Simulation summary

When monoclinic CuLa2P2O (C2/m, no. 12) is calculated with r2SCAN, the volume is 20.1 Å³/atom.
We ran PET-OMAD-S+D3(BJ) (machine-learned potential) on C10H6Te2 (P-1) (-1.2% biaxial strain in the (001) plane) and found that its volume is 11.4 Å³/atom. As measured, unstrained C10H6Te2 (P-1) has a volume of 13.11 Å³/atom (298 K, diffraction).
We ran rev-vdW-DF2 on trigonal MoV2S4Se2 (P3m1, no. 156) and found that its volume is 18.7 Å³/atom.
When triclinic Cu3Na3P2S8 (P1, no. 1) is calculated with HSE06, the volume is 20.6 Å³/atom.
We ran HSE06 on tetragonal CuPt4Ni3 (P4/mmm, no. 123) (remark: doubtful) and found that its volume is 13.6 Å³/atom.
When Na2MgSnSSe3 (Cm) is calculated with LDA, the volume is 27.9 Å³/atom.
When Cr2TaNbC4 (Cmmm) is calculated with PBEsol, the volume is 10.0 Å³/atom.
When tetragonal PdCoY2C (P4/mmm, no. 123) (+2% biaxial strain in the (001) plane) is calculated with PBEsol, the volume is 17.8 Å³/atom.
We ran r2SCAN on tetragonal FeTaTi2 (P4/mmm, no. 123) and found that its volume is 15.2 Å³/atom.
When Mg2YAsO6 (R3) (R3 order with 46% unlike pairs) is calculated with r2SCAN, the volume is 10.4 Å³/atom.
We ran PET-OMat-S (machine-learned potential) on Cd2Zn3S2Se3 (Imm2) and found that its volume is 24.5 Å³/atom.
When IrYF6 (R-3) is calculated with HSE06, the volume is 17.0 Å³/atom.
We ran PET-OMAD-S (machine-learned potential) on tetragonal BiCu3 (I4/mmm, no. 139) and found that its volume is 15.3 Å³/atom.
When rhombohedral CrCaF6 (R-3, no. 148) is calculated with HSE12s (remark: doubtful: it relaxed to a cell whose proportions differ from the given one's by over 8%), the volume is 16.4 Å³/atom. In experiments on it, the volume is 14.54 Å³/atom (diffraction).
When orthorhombic ordered Hf1.5Zr2.5Zn (Amm2, no. 38) is calculated with PBEsol, the volume is 20.4 Å³/atom.
When HgMg7S6Se2 (P3m1) is calculated with HSE06, the volume is 23.9 Å³/atom.